Computed values

## SrMgZn4P4 (space group P-3m1)
r²SCAN results
calculated electronic band gap: 0.82 eV

## Sc3Tc (space group P4/mmm)
r²SCAN results
volume per atom: 21.2 Å³ per atom

## Ba2Pb (space group P4_2/mnm)
rev-vdW-DF2 results
formation enthalpy: -0.34 eV atom⁻¹
lab value: Ba2Pb (Pnma): formation enthalpy = -201 kJ/mol

## ZrCuP (space group Pnma), wavelength: 633, thickness: 10
PBEsol, from the optical spectrum results
free-carrier plasma energy: 2.54 eV

## BaAuGe (space group P6_3/mmc)
r2SCAN+rVV10 results
density ρ: 8.13 g/cm3
energy above the convex hull of competing phases: 36 meV/atom
crystal binding energy relative to isolated atoms: 4.08 eV atom⁻¹
Fermi-level density of states: 0.78 per eV per atom

## LiSbF6 (space group R-3)
r²SCAN results
density ρ: 3.96 g/cm3
energy above the convex hull of competing phases: -151 meV/atom
crystal binding energy relative to isolated atoms: 3.92 eV atom⁻¹

## BaAc2PtO5 (space group Pnma)
r²SCAN results
volume per atom: 18.3 Å³ per atom

## Rb4UO5 (space group I4/m)
r²SCAN results
volume per atom: 23.7 Å³ per atom

## AgBaLuSe3 (space group Cmcm)
derived from G0W0 from r2SCAN results
calculated absolute deviation of the G₀W₀ quasiparticle gap from 2.3 eV: 0.17 eV

## Tl2HgSnS4 (space group I-42m)
HSE06 results
calculated electronic band gap: 1.64 eV

## full-Heusler Co2FeGa
r²SCAN results
volume per atom: 11.4 Å³ per atom
lab value: volume = 11.80 Å³/atom (diffraction)

## CsCl-type SrS
HSE06 results
calculated direct band gap: 2.85 eV
density ρ: 4.11 g/cm3
energy above the convex hull of competing phases: 306 meV/atom
lab value: SrS (NaCl type, Fm-3m): smallest direct gap = 4.83 eV (single crystal, 2 K, direct gap at X point), density = 3.7 g/cm³

## YbRu2P2 (space group I4/mmm)
PBEsol results
phonon-limited (1/ρ)(dρ/dT) at T = 300 K: 0.39 % per K

## LiPbLaCl6 (space group P3)
r2SCAN+rVV10 results
volume per atom: 23.4 Å³ per atom

## Tc6Sn2Sb3As9 (space group C2)
HSE06 results
calculated direct band gap: 1.14 eV
calculated fundamental gap including spin–orbit effects: 1.05 eV

## K2NiF6 (space group Fm-3m)
r²SCAN results
formation enthalpy: -2.50 eV atom⁻¹
lab value: formation enthalpy = -1963 kJ/mol (at 298 K, by solution calorimetry)

## Mo2Re (space group I4/mmm)
r²SCAN results
formation enthalpy: 0.04 eV atom⁻¹

## Li6Cu8Zn15 (space group R-3m)
r²SCAN results
formation enthalpy: -0.16 eV atom⁻¹

## KNaRhH5 (space group Cm)
r²SCAN results
net spin moment: 0.00 μB per atom

## KBr3 (space group R-3m)
r2SCAN+rVV10 results
volume per atom: 31.7 Å³ per atom

## Sc3MgO (space group Pm-3m)
r²SCAN results
volume per atom: 18.0 Å³ per atom

## marcasite-type OsSb2
r²SCAN results
calculated electronic band gap: 0.50 eV
lab value: band gap = 0.2 eV

## KSrBiO3 (space group P3), temperature: 300
Boltzmann equation in PET-MAD, on a structure that the potential relaxed and DFT didn't results
MLIP-BTE fraction of phonon thermal conductivity arising from intermode tunneling at 300 K: 23 %
four-phonon scattering rate normalized to the total rate for heat-carrying phonons at 300 K (BTE with MLP force constants): 10 %
Λ at κ_cum/κ_L = 0.5 (MLP-based phonon BTE, 300 K): 11.4 nm

## SrGa8 (space group I4/mmm), wavelength: 800, thickness: 10
PBEsol results
minimum plasma energy over polarizations: 4.41 eV
intermediate-to-maximum principal plasma frequency ratio: 1
reflectivity at 800 nm: 79 %
Q_LSP (−ε′/ε″) at 800 nm: 0.61
color coordinate L*: 91
a* (CIE 1976 L*a*b*): 0.00

## LiCoS2 (space group P-3m1)
r²SCAN results
density ρ: 3.81 g/cm3
energy above the convex hull of competing phases: -4 meV/atom
crystal binding energy relative to isolated atoms: 3.95 eV atom⁻¹

## BaGa2Ge2O8 (space group C2/c)
r²SCAN results
VB1–VB2 splitting at the VBM: 0.01 eV
smallest splitting between the lowest and next conduction bands near the conduction band minimum: 1.51 eV
smallest energy separation to the next band among states near the valence band maximum: 0.00 eV
absolute CBM offset between spin channels: 0.00 eV
splitting between the spin-up and spin-down valence band maxima: 0.00 eV

## NaSrAs (space group P-62m)
r2SCAN+rVV10 results
net spin moment: 0.00 μB per atom

## Na3Al(PO4)2 (space group R3)
PBEsol results
volume per atom: 11.2 Å³ per atom

## KCuO (space group Cmcm)
r²SCAN results
calculated Kane energy E_P of the lowest direct interband transition: 0.00 eV

## BaCaNCl (space group R-3m), without spin polarization
r2SCAN+rVV10 results
density ρ: 4.17 g/cm3
crystal binding energy relative to isolated atoms: 4.37 eV atom⁻¹

## Sr3Sc2O5I2 (space group I4/mmm)
r²SCAN results
r2SCAN-calculated ε_inf: 3.99

## Ti3OsIr2Ga3 (space group P-62m)
r²SCAN results
density ρ: 11.39 g/cm3
crystal binding energy relative to isolated atoms: 5.73 eV atom⁻¹
Fermi-level density of states: 0.668 per eV per atom